DFT results

* monoclinic Nb2TaC3 (C2/m), Immm site ordering: PBE unit-cell parameter a 5.485 angstrom, unit-cell edge length b 9.512 angstrom, lattice constant c 3.170 angstrom, calculated density 9.906 g/cm3, average nearest-neighbor distance ⟨d_NN⟩ 2.234 angstrom
* monoclinic NbTaO5 (C2/m), C2/m-ordered, unlike-pair fraction 0%: r²SCAN unit-cell parameter a 8.663 angstrom, unit-cell edge length b 6.802 angstrom, lattice constant c 8.380 angstrom, calculated density 4.829 g/cm3, average nearest-neighbor distance ⟨d_NN⟩ 1.860 angstrom, β (conventional cell) 99.70 deg
* cubic Ni2CoPd (F-43m): PBE unit-cell parameter a 5.819 angstrom, calculated density 9.531 g/cm3, average nearest-neighbor distance ⟨d_NN⟩ 2.520 angstrom
* Cu2ZrP2 (P-3m1): PBEsol unit-cell parameter a 3.772 angstrom, lattice constant c 6.083 angstrom, calculated density 6.208 g/cm3, average nearest-neighbor distance ⟨d_NN⟩ 2.349 angstrom, shortest center-to-vertex distance in the Cu coordination polyhedron 2.270 angstrom, maximum distance from Cu to its first-shell neighbors 2.368 angstrom
* rhombohedral ZnCd3SeTe3 (R3m): r²SCAN unit-cell parameter a 4.480 angstrom, lattice constant c 44.08 angstrom, calculated density 5.620 g/cm3, average nearest-neighbor distance ⟨d_NN⟩ 2.701 angstrom, shortest center-to-vertex distance in the Te coordination polyhedron 2.647 angstrom, maximum distance from Te to its first-shell neighbors 2.842 angstrom
* Si2As3PO14 (P1), -1% biaxial strain in the (001) plane: PBEsol unit-cell parameter a 4.449 angstrom, unit-cell edge length b 6.427 angstrom, lattice constant c 7.437 angstrom, calculated density 4.326 g/cm3, average nearest-neighbor distance ⟨d_NN⟩ 1.656 angstrom, shortest center-to-vertex distance in the Si coordination polyhedron 1.755 angstrom
* Na3Au2 (P4/mmm), at 2 GPa: PBEsol unit-cell parameter a 3.649 angstrom, lattice constant c 15.75 angstrom, calculated density 7.331 g/cm3, average nearest-neighbor distance ⟨d_NN⟩ 2.933 angstrom, average distance from the Au site to its first coordination shell 2.948 angstrom
* trigonal ordered ZnSe0.5Te0.5 (P3m1): r²SCAN unit-cell parameter a 4.161 angstrom, lattice constant c 20.51 angstrom, calculated density 5.464 g/cm3, average nearest-neighbor distance ⟨d_NN⟩ 2.514 angstrom, shortest center-to-vertex distance in the Se coordination polyhedron 2.454 angstrom, maximum distance from Se to its first-shell neighbors 2.517 angstrom
* rhombohedral ordered Al0.5In1.5O3 (R3): PBE unit-cell parameter a 5.384 angstrom, lattice constant c 14.25 angstrom, calculated density 6.509 g/cm3, average nearest-neighbor distance ⟨d_NN⟩ 2.018 angstrom, shortest center-to-vertex distance in the Al coordination polyhedron 1.939 angstrom, maximum distance from Al to its first-shell neighbors 2.007 angstrom
* tetragonal Al4CuRh (I422), [001] axis strained uniaxially by +3.6%: PBEsol unit-cell parameter a 5.934 angstrom, lattice constant c 5.184 angstrom, calculated density 4.992 g/cm3, average nearest-neighbor distance ⟨d_NN⟩ 2.559 angstrom, shortest center-to-vertex distance in the Al coordination polyhedron 2.559 angstrom, maximum distance from Al to its first-shell neighbors 3.273 angstrom
* hexagonal NbCoSe4 (P-6m2), (0001)-plane biaxial strain: -0.5%: rev-vdW-DF2 unit-cell parameter a 3.415 angstrom, lattice constant c 11.58 angstrom, calculated density 6.639 g/cm3, average nearest-neighbor distance ⟨d_NN⟩ 2.493 angstrom, shortest center-to-vertex distance in the Co coordination polyhedron 2.387 angstrom, maximum distance from Co to its first-shell neighbors 2.387 angstrom
* Cr4MnBi2 (I4/mcm): PBE unit-cell parameter a 10.12 angstrom, lattice constant c 4.708 angstrom
* monoclinic NiMnP2S6 (C2): rev-vdW-DF2 unit-cell parameter a 5.884 angstrom, unit-cell edge length b 10.20 angstrom, lattice constant c 6.613 angstrom, calculated density 3.220 g/cm3, average nearest-neighbor distance ⟨d_NN⟩ 2.135 angstrom, β (conventional cell) 107.0 deg
* tetragonal FeTl2F4 (P4122): PBE+U unit-cell parameter a 7.653 angstrom, lattice constant c 9.652 angstrom
* cubic TiSrO3, [111] axis strained uniaxially by -1.5%: PBE unit-cell parameter a 3.931 angstrom, calculated density 5.017 g/cm3, average nearest-neighbor distance ⟨d_NN⟩ 2.125 angstrom, shortest center-to-vertex distance in the O coordination polyhedron 1.966 angstrom, maximum distance from O to its first-shell neighbors 1.966 angstrom, mean lateral strain ε_lat 0.358 %; vs experiment: unstrained TiSrO3 (Pm-3m): density 5.13 g/cm³ (synthetic); unstrained TiSrO3 (cubic perovskite, Pm-3m): a = 3.905 Å (single crystal, XRD)
* Co2Ni2GeSi3 (Pm), -1% biaxial strain in the (001) plane: PBE unit-cell parameter a 5.208 angstrom, unit-cell edge length b 3.178 angstrom, lattice constant c 5.939 angstrom, calculated density 6.624 g/cm3, average nearest-neighbor distance ⟨d_NN⟩ 2.290 angstrom, shortest center-to-vertex distance in the Ge coordination polyhedron 2.347 angstrom
* Zr2AlC MAX phase (P63/mmc): r²SCAN unit-cell parameter a 3.319 angstrom, lattice constant c 14.58 angstrom, calculated density 5.287 g/cm3, average nearest-neighbor distance ⟨d_NN⟩ 2.486 angstrom, shortest center-to-vertex distance in the Zr coordination polyhedron 2.297 angstrom, maximum distance from Zr to its first-shell neighbors 2.297 angstrom; vs experiment: a = 3.32, c = 14.56 Å, density 5.3 g/cm³ (theoretical density from lattice parameters)
* trigonal Pd2Te2SeS (P3m1): PBE+D3(BJ) unit-cell parameter a 3.858 angstrom, lattice constant c 9.581 angstrom, calculated density 7.787 g/cm3, average nearest-neighbor distance ⟨d_NN⟩ 2.579 angstrom
* monoclinic HgCd4S2Te3 (Cm), (100)-plane biaxial strain: +1%: PBE unit-cell parameter a 14.90 angstrom, unit-cell edge length b 4.548 angstrom, lattice constant c 11.11 angstrom, calculated density 5.639 g/cm3, average nearest-neighbor distance ⟨d_NN⟩ 2.668 angstrom, shortest center-to-vertex distance in the Hg coordination polyhedron 2.685 angstrom
* trigonal HgS (P3121), at a pressure of 2 GPa: PBEsol unit-cell parameter a 3.839 angstrom, lattice constant c 9.407 angstrom, calculated density 9.652 g/cm3, average nearest-neighbor distance ⟨d_NN⟩ 2.663 angstrom, shortest center-to-vertex distance in the Hg coordination polyhedron 2.663 angstrom, maximum distance from Hg to its first-shell neighbors 2.797 angstrom; vs experiment: HgS (cinnabar, P3121) at ambient pressure: density 8.1 g/cm³; HgS (α, cinnabar, P3121) at ambient pressure: a = 4.149, c = 9.495 Å
* B2 RuTi, at a pressure of 2 GPa: PBEsol unit-cell parameter a 3.035 angstrom, calculated density 8.843 g/cm3, average nearest-neighbor distance ⟨d_NN⟩ 2.629 angstrom, shortest center-to-vertex distance in the Ru coordination polyhedron 2.629 angstrom, maximum distance from Ru to its first-shell neighbors 2.629 angstrom, volume change -0.843 %; vs experiment: RuTi (B2, Pm-3m) at ambient pressure: a = 3.067 Å
* monoclinic Al3In2P2As3 (Cm), [001] axis strained uniaxially by +1.6%: PBE unit-cell parameter a 13.64 angstrom, unit-cell edge length b 4.096 angstrom, lattice constant c 10.25 angstrom, calculated density 4.001 g/cm3, average nearest-neighbor distance ⟨d_NN⟩ 2.458 angstrom, shortest center-to-vertex distance in the Al coordination polyhedron 2.370 angstrom
* 1T-TaS2, [1-100] axis strained uniaxially by -1%: PBE+D3(BJ) unit-cell parameter a 3.304 angstrom, lattice constant c 5.793 angstrom, calculated density 7.386 g/cm3, average nearest-neighbor distance ⟨d_NN⟩ 2.460 angstrom, shortest center-to-vertex distance in the Ta coordination polyhedron 2.460 angstrom, maximum distance from Ta to its first-shell neighbors 2.465 angstrom; vs experiment: unstrained TaS2 (1T, P-3m1): a = 3.36, c = 5.9 Å (298 K, powder X-ray diffraction); unstrained TaS2 (1s, P-3m1): density 7.1 g/cm³ (pycnometry)
* monoclinic Al4Gd3SmO12 (Pm): PBE+U unit-cell parameter a 5.296 angstrom, unit-cell edge length b 7.521 angstrom, lattice constant c 5.371 angstrom, β (conventional cell) 90.10 deg
* CuPt-ordered Ga0.5Al0.5As (R3m), at a pressure of 0.5 GPa: PBE unit-cell parameter a 4.051 angstrom, lattice constant c 19.83 angstrom, calculated density 4.358 g/cm3, average nearest-neighbor distance ⟨d_NN⟩ 2.478 angstrom
* trigonal ordered Sc0.5Al0.5N (P3m1), at a pressure of 6 GPa: PBE unit-cell parameter a 3.310 angstrom, lattice constant c 5.114 angstrom, calculated density 3.420 g/cm3, average nearest-neighbor distance ⟨d_NN⟩ 1.932 angstrom, shortest center-to-vertex distance in the N coordination polyhedron 1.873 angstrom, maximum distance from N to its first-shell neighbors 2.141 angstrom
* monoclinic PtTa3Si4 (Pm), (001)-plane biaxial strain: +1%: PBEsol unit-cell parameter a 5.089 angstrom, unit-cell edge length b 3.917 angstrom, lattice constant c 6.163 angstrom, calculated density 11.65 g/cm3, average nearest-neighbor distance ⟨d_NN⟩ 2.483 angstrom, shortest center-to-vertex distance in the Pt coordination polyhedron 2.393 angstrom
* trigonal PbCdAu3 (P3m1), [11-20] axis strained uniaxially by -0.5%: PBEsol unit-cell parameter a 4.615 angstrom, lattice constant c 5.858 angstrom, calculated density 14.06 g/cm3, average nearest-neighbor distance ⟨d_NN⟩ 2.816 angstrom, shortest center-to-vertex distance in the Pb coordination polyhedron 2.853 angstrom, maximum distance from Pb to its first-shell neighbors 3.468 angstrom
* rhombohedral ZrHfAl4C5 (R3m), at a pressure of 3 GPa: LDA unit-cell parameter a 3.287 angstrom, lattice constant c 40.29 angstrom, calculated density 5.782 g/cm3, average nearest-neighbor distance ⟨d_NN⟩ 2.058 angstrom, shortest center-to-vertex distance in the Al coordination polyhedron 1.919 angstrom, maximum distance from Al to its first-shell neighbors 2.148 angstrom
* Ag3CoF6 (R-3): PBE+U unit-cell parameter a 9.836 angstrom, lattice constant c 11.29 angstrom
* trigonal TiSi2C3 (P3m1), (0001)-plane biaxial strain: -3%: PBEsol unit-cell parameter a 3.053 angstrom, lattice constant c 15.86 angstrom, calculated density 3.632 g/cm3, average nearest-neighbor distance ⟨d_NN⟩ 1.883 angstrom, shortest center-to-vertex distance in the C coordination polyhedron 1.862 angstrom, maximum distance from C to its first-shell neighbors 2.072 angstrom
* orthorhombic Mg2Cd2S3Te (Pmmm): r²SCAN unit-cell parameter a 3.902 angstrom, unit-cell edge length b 5.571 angstrom, lattice constant c 7.842 angstrom, calculated density 4.844 g/cm3, average nearest-neighbor distance ⟨d_NN⟩ 2.703 angstrom, shortest center-to-vertex distance in the Cd coordination polyhedron 2.640 angstrom